Computed values

ilmenite-type lithium metaniobate (R-3) by RPBE → theoretical minimum vertical band gap 3.925 eV; vs measured: LiNbO3 (R3c): smallest direct gap = 4.12 eV (optical absorption)
K₂NaScF₆ (P4/mmm), ε_biax = +1.6% in the (110) plane, all other strains zero by LDA → theoretical minimum vertical band gap 4.818 eV
Ge₃Si₃N₈ (C2), +2.4% axial strain along [001] at fixed cross-section by LDA → theoretical minimum vertical band gap 3.054 eV
ScAl3C3 (P63/mmc) by HSE06 → theoretical minimum vertical band gap 2.322 eV
CaZn₂P₂ (P-3m1), +0.75% (11-20) biaxial strain by HSE06@PBE → theoretical minimum vertical band gap 1.889 eV
Si₂C₃ (I-4m2), uniaxially strained by +2.4% along [001] by HSE06 → theoretical minimum vertical band gap 2.666 eV
double perovskite barium yttrium niobate, lattice fixed to that of Ba₂ScNbO₆ by RPBE → theoretical minimum vertical band gap 3.047 eV; vs measured: unstrained Ba2YNbO6 (Fm-3m): band gap = 3.8 eV (powder, diffuse reflectance)
K₂ClBr (P4/mmm) by B3LYP → theoretical minimum vertical band gap 6.115 eV
barium aluminum tantalate (Ba₂AlTaO₆) (P4/mmm), -1% (001) biaxial strain by HSE06@PBE → theoretical minimum vertical band gap 3.211 eV
SnSb₂Te₄, sheet by HSE06@PBE → theoretical minimum vertical band gap 0.926 eV
dialuminum tritelluride (Al₂Te₃) (R3), shear strain of +1.5% between the [1-100] and [0001] directions by HSE06@PBE → theoretical minimum vertical band gap 1.305 eV; vs measured: unstrained Al2Te3 (hexagonal, P63mc): band gap = 2.2 eV
CsLiZnF₄ (P4/mmm) by PBEsol → theoretical minimum vertical band gap 5.107 eV
MoSeTe (R3m), +2.4% biaxial strain in the (0001) plane by HSE06@PBE → theoretical minimum vertical band gap 1.700 eV
Cd₈S₇Se (P3m1), +4.5% axial strain along [1-100] at fixed cross-section by GLLB-SC → theoretical minimum vertical band gap 1.716 eV
Mg₇ZnO₈ (Cmmm), uniaxially strained by -2.25% along [100] by HSE06@PBE → theoretical minimum vertical band gap 6.289 eV
KBiZr₂O₆ (P4/mmm) by WC → theoretical minimum vertical band gap 2.582 eV
In₂GaAlO₆ (P-6m2) by SCAN → theoretical minimum vertical band gap 2.713 eV
LiCuO (I4/mmm), +3.38% shear strain between [110] and [001] by PBE → theoretical minimum vertical band gap 1.754 eV
SbAlSe₂Te (R3m), lattice fixed to that of SbGaSe₂Te by HSE03 → theoretical minimum vertical band gap 0.464 eV
LuSeF (R-3m) by PBEsol → theoretical minimum vertical band gap 2.451 eV
CsAu₃SbCl (P3m1) by LDA → theoretical minimum vertical band gap 0.818 eV
Cs₂AgAlF₆ (Fm-3m) by r2SCAN → theoretical minimum vertical band gap 4.131 eV
Cs₂Pb₂Cl₃I₃ (P-4m2) by PBE → theoretical minimum vertical band gap 1.894 eV
cubic perovskite cesium trifluorozincate by HSE03 → theoretical minimum vertical band gap 6.397 eV
BiSbSe₂Te (R3m) by HSE06 (remark: doubtful: the step to a band edge, which was taken from another method's bands, may not hold here) → theoretical minimum vertical band gap 0.153 eV; vs measured: BiSbSe2Te (tetradymite solid solution, R-3m): band gap = 0.3 eV (77 K, scanning tunneling spectroscopy)
Cs2Zn2Cl3Br3 (P-6m2), -1.2% biaxial strain in the (10-10) plane by PBE0@PBE → theoretical minimum vertical band gap 5.519 eV
PbHg2S2Se (P3m1) by PBE → theoretical minimum vertical band gap 0.265 eV
K₂PdC₂ (P-3m1) by GW (G0W0@PBE) → theoretical minimum vertical band gap 2.098 eV; vs measured: smallest direct gap = 2.55 eV (powder, diffuse reflectance)
InGaP2 (P3m1), -0.8% biaxial strain in the (0001) plane by HSE06@PBE → theoretical minimum vertical band gap 1.478 eV; vs measured: unstrained Ga0.5In0.5P (alloy, F-43m): band gap = 1.9 eV (298 K, direct, random alloy (disordered Ga/In))
AlN, sheet, +1.6% biaxial strain in its plane by rev-vdW-DF2 → theoretical minimum vertical band gap 3.394 eV
Pb₃SnS₄ (P4/mmm), +0.8% (110) biaxial strain by optB88-vdW (remark: doubtful: the gap is so narrow that the bands may be crossed or inverted) → theoretical minimum vertical band gap 0.102 eV
vacancy-ordered double perovskite cesium hexaiodohafnate by PBE0@PBE → theoretical minimum vertical band gap 3.952 eV